Hf3TiO8 [Amm2] by PET-OMAD-S (machine-learned potential) → volume 10.6 Å³ per atom
InGaSeTe [Fmmm] by DFT (r2SCAN) (remark: doubtful: so small a gap may close between the k-points) → computed band gap 0.05 eV
cubic O₃PbTi [Pm3̄m] by DFT (PBE) → hole mass (harmonic mean over directions) 0.436 m_e
Cu2InGaO4 [P-3m1] by DFT (LDA) (remark: doubtful) → hole mass (harmonic mean over directions) 2.830 m_e
cubic CaO₃Ti by GW (G0W0 from PBE) → computed smallest direct gap 3.866 eV [experiment: CaO3Ti (orthorhombic perovskite, Pnma): smallest direct gap = 3.5 eV (Gamma-Gamma, approximate)]
Fe5Co3 [Im-3m], -0.8% biaxial strain in the (001) plane by DFT (PBEsol) → volume 10.9 Å³ per atom
Mg₃Se₄Zn [Cm] by SevenNet-l3i5 (machine-learned potential) → energy of formation -1.11 eV per atom
O₄SiTi [P6̄m2], -0.5% uniaxial strain along [11-20] by GLLB-SC → computed band gap 6.30 eV
Ge3Si [P-3m1], +2% biaxial strain in the (11-20) plane by DFT (r2SCAN) → energy relative to the unstrained cell 10.16 meV/atom, mean in-plane stress, positive in tension 3.599 GPa
Bi₃BrSe₄ [C2/m], -0.8% uniaxial strain along [010] by SevenNet-l3i5+D3(BJ) (machine-learned potential) → volume 28.2 Å³ per atom
fluorite-type IrO₂ by MACE-MPA-0 (machine-learned potential) → volume 10.0 Å³ per atom [experiment: IrO2 (P42/mnm): volume = 10.68 Å³/atom (diffraction)]
HfTi3Si4 [P21/m], -0.75% uniaxial strain along [100] by DFT (PBEsol) → density of states within about 0.4 eV of the Fermi level 0.390 states/eV per atom